Computed values

AlHTe [Pmn21] by DFT-HSE06 → mean atomic volume 27.9 A^3/atom
rhombohedral PtBaH6 [R-3m, #166] by DFT-r2SCAN → total magnetic moment per atom 0.00 μ_B/atom
CsCuSe4 [P212121] by DFT-r2SCAN → ρ_calc 4.69 g cm⁻³, E_hull (compound itself excluded from the hull) -6 meV atom⁻¹, cohesive energy Ec 2.96 eV/atom
monoclinic CuLi2CsF5 [C2/c, #15] by DFT-r2SCAN → calculated minimum direct band gap 1.97 eV
ScCoAl [Pnma] by DFT-r2SCAN → formation energy per atom -0.42 eV/atom
Mn5RuO8 [C2/m] by DFT-r2SCAN → total magnetic moment per atom 0.00 μ_B/atom
tetragonal Mn2NaSbTe [P4/nmm, #129] by r²SCAN+rVV10 → formation energy per atom -0.52 eV/atom
monoclinic TiU2O6 [P2/c, #13] by DFT-r2SCAN → calculated minimum direct band gap 0.62 eV
Rb3IrO4 [Pmn21] by DFT-PBE → ρ_calc 4.79 g cm⁻³, E_hull (compound itself excluded from the hull) -62 meV atom⁻¹, cohesive energy Ec 3.96 eV/atom
tetragonal ordered Ba0.5Sr0.5I2 [P4/mmm, #123] by G0W0 with spin-orbit coupling → calculated bandgap 5.13 eV
orthorhombic Sn7Co2La3 [Cmmm, #65] by DFT-PBE → bulk modulus K 72 GPa
trigonal WGaLuO6 [P312, #149] by DFT-r2SCAN → ρ_calc 8.19 g cm⁻³, E_hull (compound itself excluded from the hull) 55 meV atom⁻¹, cohesive energy Ec 6.26 eV/atom
tetragonal calcium oxide (CaO) [P4_2/mnm, #136] by DFT-r2SCAN → total magnetic moment per atom 0.00 μ_B/atom
hexagonal W3BaO9 [P6/mmm, #191] by DFT-r2SCAN → total magnetic moment per atom 0.04 μ_B/atom
hexagonal potassium nickel trichloride (KNiCl3) [P6_3/mmc, #194] by r²SCAN+rVV10 → mean atomic volume 23.0 A^3/atom [expt.: KNiCl3 (P63cm): volume = 23.80 Å³/atom (diffraction)]
hexagonal NbPbS2 [P6_3/mmc, #194] by r²SCAN+rVV10 → total magnetic moment per atom 0.00 μ_B/atom
orthorhombic MoTa3B4 [Pmm2, #25] by DFT-r2SCAN → rigidity modulus 217.3 GPa, elastic modulus 527 GPa
chalcopyrite AgInSe2 [I-42d] by DFT-r2SCAN → total magnetic moment per atom 0.00 μ_B/atom
monoclinic Sn2MgLi4S7 [Cc, #9] by HSE06 with spin-orbit coupling → calculated bandgap 3.44 eV
cubic antimony selenoiodide (SbSeI) [F-43m, #216] by DFT-r2SCAN → mean atomic volume 37.1 A^3/atom [expt.: SbSeI (Pnma): volume = 31.15 Å³/atom (diffraction)]
Sc2TcO5 [C2/m] by DFT-r2SCAN → mean atomic volume 11.7 A^3/atom
KCr2F6 [P4mm] by r²SCAN+U → mean atomic volume 14.2 A^3/atom
orthorhombic AuTbGe2 [Immm, #71] by DFT-r2SCAN (remark: 4f moments left out) → total magnetic moment per atom 0.00 μ_B/atom
monoclinic thallium phosphide (TlP) [P2_1/c, #14] by r²SCAN+rVV10 → total magnetic moment per atom 0.00 μ_B/atom
trigonal LaSrRbI6 [P312, #149] by r²SCAN+rVV10 → mean atomic volume 49.8 A^3/atom
tetragonal NiLaGe [I4_1md, #109] by DFT-r2SCAN → ρ_calc 7.08 g cm⁻³, E_hull (compound itself excluded from the hull) -34 meV atom⁻¹, cohesive energy Ec 4.92 eV/atom, DOS at EF 0.75 per eV per atom
NaTaF6 [R-3] by DFT-r2SCAN → mean atomic volume 16.3 A^3/atom
hexagonal PtLa2Si3 [P6/mmm, #191] by DFT-r2SCAN → formation energy per atom -1.10 eV/atom
orthorhombic Ir2NaB2 [Fddd, #70] by DFT-r2SCAN → formation energy per atom -0.40 eV/atom
double perovskite ReCoSr2O6 by DFT-r2SCAN → mean atomic volume 12.2 A^3/atom [expt.: volume = 12.30 Å³/atom (diffraction)]
Hf9Mo3Re2 [P63/mmc] by DFT-r2SCAN → ρ_calc 13.56 g cm⁻³, E_hull (compound itself excluded from the hull) 58 meV atom⁻¹, cohesive energy Ec 6.50 eV/atom, DOS at EF 0.85 per eV per atom
orthorhombic Be2BaN2 [Pmc2_1, #26] by r²SCAN+rVV10 → mean atomic volume 13.9 A^3/atom